rocksalt LaAs (Fm-3m) | r2SCAN | modulus of elasticity in shear: 44 GPa | Young modulus: 109 GPa
Ag2Se (Pnma) | Boltzmann equation in r2SCAN+rVV10 | mean fractional phonon linewidth ⟨Γ/ω⟩ at T = 300 K from vdW-corrected r²SCAN: 15.1 %
TiSnO4 (Cmmm) | r2SCAN+rVV10, without spin-orbit coupling, over all directions | electron effective mass m*: 0.80 m₀
Ba3Cr2S6 (R-3c), temperature: 300, mass of: Ba, mass: 45.0 | Boltzmann equation in r2SCAN, with Ba's mass set to 45 (remark: without scattering by spins) | κL along b at 300 K (r2SCAN, phonon BTE, modified mass for one element): 2.33 W/m·K | r²SCAN Boltzmann transport lattice thermal conductivity κ_lat along c at 300 K with an artificial mass for one element: 3.21 W/m·K
Fe2O2(TeO3) (P21/c) | Meep, on r2SCAN+U with the gap of HSE06 | WGP ER (λ = 365 nm): 1.2 dB | TM transmittance of the wire-grid polarizer at 365 nm: 95 %
Sc4ZrN4 (I4/m) | r2SCAN | total magnetic moment per atom: 0.00 μ_B/atom
TiPd2Al3 (P4/mmm) | r2SCAN | formation energy per atom: -0.75 eV per atom
ordered Ga1.5Al0.5O3 (P-1) | HSE06 | calculated minimum direct energy gap: 4.66 eV | mass density: 5.42 g/cm^3 | energy relative to competing phases: 2 meV/atom [measured: Ga1.5Al0.5O3 (alloy, monoclinic beta, C2/m): band gap 5.15 eV (film, XPS energy loss onset)]